HISS gives Co2FeAl (Fm-3m) (-2% biaxial strain in the (001) plane) a calculated VBM–CBM gap of 0.00 eV. LDA gives orthorhombic Cl2 Pb2 Si1 Sr1 (Immm) a ΔEf of -0.93 eV/atom. r2SCAN gives tetragonal Cl4 K2 Te1 (I4/mmm) a lowest q = 0 optical phonon frequency ν_opt (minus sign if imaginary) of 51.94 1/cm. PBEsol predicts that cubic sodium potassium telluride (NaKTe) (F-43m) has a ΔEf of -0.91 eV/atom. PBEsol gives cubic BAs (F-43m) (+1.5% uniaxial strain along [001]) a calculated smallest direct gap of 3.134 eV. Measurements on unstrained BAs (zinc blende, F-43m) find a smallest direct gap of 4.12 eV (300 K, spectroscopic ellipsometry). r2SCAN gives trigonal ordered Nb0.5Ta0.5Mo2 (P3m1) an electrical resistivity at 300 K of 5.1 micro-ohm cm. r2SCAN predicts that CrVO4-type AlPO4 has a calculated VBM–CBM gap of 6.17 eV. When AlPO4 (phase not stated) is measured, the optical gap is 8.1 eV. LDA gives LaNi2B2C (I4/mmm) (on the lattice of LaIr2B2C) a density of states within about 0.2 eV of the Fermi energy of 0.454 states/eV per atom.